Calculated properties

Within rVV10, Ga8TeSe7 in P3m1 (-1.5% uniaxial strain along [11-20]) is found to have a calculated smallest direct gap of 0.173 eV. MgCd$_2$SeTe$_2$ in Cm was studied in DFT-r2SCAN, where its calculated smallest direct gap equals 1.543 eV. Within M06-SX, wurtzite gallium phosphide in P6$_3$mc (+1.5% biaxial strain in the (10-10) plane, other dimensions held) is found to have a calculated smallest direct gap of 2.246 eV. In the lab, GaP (wurtzite, P63mc) shows a band gap of 2.13 eV (nanostructure, 4 K). Within DFT-HSE06, monoclinic Zn4SSeTe2 in #8 (ε = +3% along [010], all other strain components zero) is found to have a calculated smallest direct gap of 1.245 eV, an energy relative to the unstrained cell of 6.452 meV/atom and a uniaxial stress, positive in tension of 2.657 GPa. Within HSE06+D3(BJ), BaSn$_2$N$_2$ in R-3m is found to have a calculated smallest direct gap of 0.632 eV. Within DFT-HSE06, CaPbWO$_6$ in P312 is found to have a calculated smallest direct gap of 3.060 eV. W$_2$SeS$_2$Te in Cm was studied in HSE12s, where its calculated smallest direct gap equals 0.881 eV. Within DFT-HSE06, GaAlN2 in I-42d is found to have a calculated smallest direct gap of 4.238 eV. CsPbSe$_3$ in P-1 was studied in DSH, where its calculated smallest direct gap equals 1.558 eV. Within DSH, CdHe$_2$HfF$_6$ in Fm-3m is found to have a calculated smallest direct gap of 13.34 eV. Within DFT-HSE06, Ga4AlN5 in I-4 is found to have a calculated smallest direct gap of 3.501 eV. Measurements on Al0.2Ga0.8N (alloy, wurtzite, P63mc) find a band gap of 3.88 eV (film, 295 K, optical transmission). Within HSEsol, In$_2$AlP$_3$ in P6$_3$mc is found to have a calculated smallest direct gap of 1.949 eV. Within BLYP, AgGaSe$_2$O$_8$ in C2/m is found to have a calculated smallest direct gap of 1.548 eV. Ba$_3$Sr$_3$As$_4$P$_2$ in P-62m was studied in DFT-HSE06, where its calculated smallest direct gap equals 1.336 eV. Within DFT-PBEsol, NaAgO in Cmme is found to have a calculated smallest direct gap of 1.098 eV. ordered Sr$_{0.5}$Ca$_{0.5}$O in R-3m was studied in HSE12, where its calculated smallest direct gap equals 5.670 eV. Within M08-SO, Na3GaP2O8 in C2/m is found to have a calculated smallest direct gap of 9.561 eV. ordered As$_2$Se$_{1.5}$Te$_{1.5}$ in Cm (-3% biaxial strain in the (100) plane) was studied in rMS-RPBEl, where its calculated smallest direct gap equals 0.583 eV. Fr$_2$TlInBr$_6$ in Fm-3m was studied in r²SCAN+SOC, where its calculated smallest direct gap equals 2.659 eV. AgGaSe2 in P-4m2 was studied in DFT-HSE06, where its calculated smallest direct gap equals 0.907 eV. In the lab, AgGaSe2 (I-42d) shows a band gap of 1.83 eV. Within DFT-HSE06, Ba$_2$SnPbO$_6$ in C2/m (-1% uniaxial strain along [100]) is found to have a calculated smallest direct gap of 1.468 eV, an energy relative to the unstrained cell of 0.953 meV/atom and a uniaxial stress, positive in tension of -2.073 GPa. Within rSCAN, Ga2Al3P2As3 in R3m is found to have a calculated smallest direct gap of 1.670 eV. Within HSEsol, 3R-silver indium oxide (-2.4% uniaxial strain along [1-100]) is found to have a calculated smallest direct gap of 2.580 eV, an energy relative to the unstrained cell of 3.947 meV/atom and a uniaxial stress, positive in tension of -3.653 GPa. As measured, unstrained AgInO2 (3-layer polytype, R-3m) has a smallest direct gap of 3.0 eV (powder, diffuse reflectance). Within r²SCAN+SOC, Be$_2$Cd$_2$ZnHgS$_6$ in Cm is found to have a calculated smallest direct gap of 1.759 eV.